{"compound": "niobium nitride (NbN)", "space_group": "P-62m", "method": "DFT-PBEsol", "mean atomic volume [Å³ per atom]": 11.2, "lab value": "NbN (Fm-3m): volume 10.52 Å³/atom (diffraction)"}
{"compound": "Na3SI", "space_group": "Pm-3m", "method": "HSE06@PBE", "calculated Eg (direct) [eV]": 3.418}
{"compound": "A15 Mo3Ge", "space_group": "Pm-3n", "method": "DFT (r2SCAN)", "mean atomic volume [Å³ per atom]": 15.0}
{"compound": "HfZr2TiO8", "space_group": "P-42m", "method": "DFT-PBE", "εs": 32.5}
{"compound": "Ge2InSbTe5", "space_group": "P3m1", "method": "r2SCAN+rVV10", "electronic density of states near the Fermi level (within about 0.2 eV) [states/eV per atom]": 0.276}
{"compound": "Be5S4Se", "space_group": "I-4m2", "method": "hybrid DFT (HSE06)", "calculated band-gap energy [eV]": 3.75}
{"compound": "vacancy-ordered double perovskite cesium hexachloroplumbate(IV)", "space_group": "Fm-3m", "method": "DFT (LDA)", "mean atomic volume [Å³ per atom]": 28.4, "lab value": "volume 31.38 Å³/atom (diffraction)"}
{"compound": "Li7TaSe6", "space_group": "R3", "method": "MACE-MPA-0 (machine-learned potential)", "modulus of rigidity (Hill average) [GPa]": 14.76, "E_Hill [GPa]": 38.71, "elastic constant C11 [GPa]": 51.59, "elastic constant C12 [GPa]": 28.32, "elastic constant C13 [GPa]": 22.23, "elastic constant C33 [GPa]": 58.95}
{"compound": "osmium trioxide (OsO3)", "space_group": "Pm-3m", "method": "DFT (r2SCAN)", "remark": "without LO-TO splitting", "highest Γ-point phonon frequency [cm^-1]": 727}
{"compound": "tetragonal tungsten disilicide", "space_group": "I4/mmm", "system": "-0.75% uniaxial strain parallel to [100]", "method": "optB88-vdW", "mean atomic volume [Å³ per atom]": 13.7, "lab value": "unstrained WSi2 (I4/mmm): volume 13.48 Å³/atom (diffraction)"}
{"compound": "Sb4S3Se3", "space_group": "Pm", "method": "r2SCAN+D3(BJ)", "mean atomic volume [Å³ per atom]": 26.0}
{"compound": "beta-Zr2N2S", "system": "at a pressure of 1.5 GPa", "method": "DFT-PBEsol", "cell parameter a [angstrom]": 3.584, "length of lattice vector c [angstrom]": 12.67, "mass density [g/cm³]": 5.716, "mean nearest-neighbour (NN) spacing [angstrom]": 2.249, "distance from sulfur to the closest atom in its first coordination shell [angstrom]": 2.784, "longest S–neighbour distance in the first coordination sphere [angstrom]": 3.094, "lab value": "Zr2N2S (P63/mmc) at ambient pressure: a = 3.611, c = 12.818 Å (diffraction)"}
{"compound": "Tl3AsO3", "space_group": "R3m", "method": "DFT-PBE", "conduction-band effective mass [m0]": 0.60}
{"compound": "zirconium monotelluride (ZrTe)", "space_group": "P-6m2", "method": "DFT-PBEsol", "formation energy from the elements [eV atom⁻¹]": -1.01}
{"compound": "SnSi6C7", "space_group": "R3m", "method": "DFT (LDA)", "orientationally averaged effective hole mass (harmonic average) [m0]": 0.593}
{"compound": "Sr2VNbO6", "space_group": "P4/mmm", "system": "-1.5% (001) biaxial strain", "method": "PET-OMat-S (machine-learned potential)", "E_strained − E_unstrained [meV atom⁻¹]": 6.268, "average in-plane normal stress (+ tensile, − compressive) [GPa]": -5.208}
{"compound": "wurtzite boron nitride", "system": "-1.2% (0001) biaxial strain", "method": "revPBE+D3", "E_strained − E_unstrained [meV atom⁻¹]": 6.018, "average in-plane normal stress (+ tensile, − compressive) [GPa]": -13.89}
{"compound": "SnSi7", "space_group": "P-43m", "system": "+0.5% (001) biaxial strain", "method": "GFN1-xTB (tight binding)", "remark": "without LO-TO splitting", "highest Γ-point phonon frequency [cm^-1]": 437}
{"compound": "In2Al5Sb7", "space_group": "I-4m2", "method": "SevenNet-l3i5 (machine-learned potential)", "elastic constant C44 [GPa]": 18.42}
{"compound": "baddeleyite titanium dioxide", "method": "DFT (r2SCAN)", "distance from titanium to the closest atom in its first coordination shell [angstrom]": 1.877, "longest Ti–neighbour distance in the first coordination sphere [angstrom]": 2.195}
{"compound": "sinoite (disilicon dinitride oxide)", "system": "at a pressure of 16 GPa", "method": "PBEsol+D3", "calculated band-gap energy [eV]": 5.62}
{"compound": "InGaPSb", "space_group": "P3m1", "system": "biaxially strained by +2% in the (0001) plane, cell otherwise fixed", "method": "PET-MAD-S 1.6 (machine-learned potential)", "remark": "without LO-TO splitting", "highest Γ-point phonon frequency [cm^-1]": 297}
{"compound": "calcium fluoride (CaF2)", "space_group": "Fm-3m", "method": "DFT (LDA)", "cell parameter a [angstrom]": 5.326, "mass density [g/cm³]": 3.433, "mean nearest-neighbour (NN) spacing [angstrom]": 2.306, "distance from calcium to the closest atom in its first coordination shell [angstrom]": 2.306, "longest Ca–neighbour distance in the first coordination sphere [angstrom]": 2.306, "lab value": "a = 5.463 Å (diffraction), density 3.2 g/cm³ (fluorite)"}
{"compound": "Ga2AlN3", "space_group": "Cm", "system": "-0.75% (001) biaxial strain", "method": "DFT-PBEsol", "cell parameter a [angstrom]": 11.53, "lattice parameter b [angstrom]": 3.134, "length of lattice vector c [angstrom]": 7.532, "mass density [g/cm³]": 5.264, "mean nearest-neighbour (NN) spacing [angstrom]": 1.910, "distance from gallium to the closest atom in its first coordination shell [angstrom]": 1.925}
{"compound": "B20 CoGe", "space_group": "P213", "system": "at 6 GPa", "method": "DFT (LDA)", "remark": "without LO-TO splitting", "highest Γ-point phonon frequency [cm^-1]": 318}
{"compound": "NiAs-type titanium monoselenide", "method": "hybrid DFT (HSE06)", "calculated band-gap energy [eV]": 0.00}
{"compound": "AgVF6", "space_group": "P42nm", "method": "PBE+U", "largest local magnetic moment (spin contribution) [μ_B]": 0.000}
{"compound": "LaZnPO", "space_group": "P4/nmm", "system": "+1% biaxial strain in the (100) plane", "method": "GW (G₀W₀@PBE)", "calculated Eg (direct) [eV]": 1.421, "lab value": "unstrained LaZnPO (P4/nmm): band gap 1.5 eV (approximate)"}
{"compound": "LiSbBr4", "space_group": "P2/m", "system": "at a pressure of 1 GPa", "method": "PET-OMAD-S (machine-learned potential)", "mean atomic volume [Å³ per atom]": 27.6}
{"compound": "SnSiO4", "space_group": "Cmmm", "system": "+1% (001) biaxial strain", "method": "DFT-PBEsol", "remark": "without LO-TO splitting", "highest Γ-point phonon frequency [cm^-1]": 806}
{"compound": "MgCaCl4", "space_group": "P2/m", "method": "PBE+D3(BJ)", "average distance from the Ca site to its 6 nearest neighbors [angstrom]": 2.713}
{"compound": "GeSSe", "space_group": "P2/m", "method": "PBE+D3(BJ)", "mean atomic volume [Å³ per atom]": 20.8}